{"compound": "PbSiC", "space_group": "Cm", "method": "GAM", "density of states within about 0.2 eV of the Fermi energy [states/eV per atom]": 0.331}
{"compound": "In2LaPdSi", "space_group": "#44", "method": "DFT (PBEsol)", "lowest optical phonon frequency at Γ (imaginary shown as negative) [1/cm]": 37.07}
{"compound": "Co4Si4TaZr", "space_group": "#65", "method": "DFT (PBEsol)", "cell volume per atom [Å^3/atom]": 13}
{"compound": "Ac2CdO4", "space_group": "#139", "method": "DFT (PBEsol)", "remark": "without LO-TO splitting", "highest-frequency Γ mode without LO–TO splitting [1/cm]": 654}
{"compound": "Cd2SiO4", "space_group": "C2/m", "method": "hybrid DFT (HSE06)", "calculated band gap Eg [eV]": 2.5}
{"compound": "Co4FePd", "space_group": "#10", "method": "DFT (r2SCAN)", "average of the 12 shortest interatomic distances from the Fe site [Å]": 2.577}
{"compound": "ordered Al1.5In0.5S3", "space_group": "#146", "method": "evGW@r2SCAN", "calculated band gap Eg [eV]": 3.6}
{"compound": "Ag3HfNaS4", "space_group": "#215", "system": "[001]–[110] shear strain: +2.25%", "method": "HSE12s", "calculated band gap Eg [eV]": 2.5}
{"compound": "Br2ClTi", "space_group": "#1", "method": "HSE06+D3(BJ)", "highest spin moment of any atom [μB]": 0.906}
{"compound": "ordered ScTa0.5Nb0.5O4", "space_group": "#5", "method": "DFT (PBEsol)", "mean high-frequency relative permittivity": 5.532, "static refractive index n(0) averaged over directions": 2.352}
{"compound": "TaIrGe", "space_group": "P-6m2", "method": "hybrid DFT (HSE06)", "remark": "doubtful", "⟨vF⟩ [10⁵ m/s]": 5.963}
{"compound": "low-cristobalite GaO4P", "expt.": "GaO4P (P3121): band gap 7.1 eV", "method": "hybrid DFT (HSE06)", "calculated band gap Eg [eV]": 6.6}
{"compound": "ClH6IO2", "space_group": "#160", "method": "vdW-DF-C09", "remark": "doubtful: it relaxed to a cell whose proportions differ from the given one's by over 8%", "E_form [eV/atom]": -1.0}
{"compound": "FeRuSi2", "space_group": "#123", "method": "DFT (PBEsol)", "shear modulus (VRH average) [GPa]": 113.2, "Hill-averaged Young's modulus [GPa]": 296.9, "max. Γ phonon freq. (computed cell) [1/cm]": 405.4, "excess enthalpy over a mechanical mixture of Pm-3m FeSi and Pm-3m RuSi [meV/atom]": 67.41, "ν_VRH": 0.312, "polycrystalline longitudinal sound velocity [km s⁻¹]": 7.306}
{"compound": "Cl6HRu", "space_group": "#12", "system": "external pressure of 2 GPa", "method": "DFT (PBEsol)", "calculated band gap Eg [eV]": 0.2}
{"compound": "CdIn2O6Zn2", "space_group": "#160", "method": "DFT (PBEsol)", "cell volume per atom [Å^3/atom]": 13}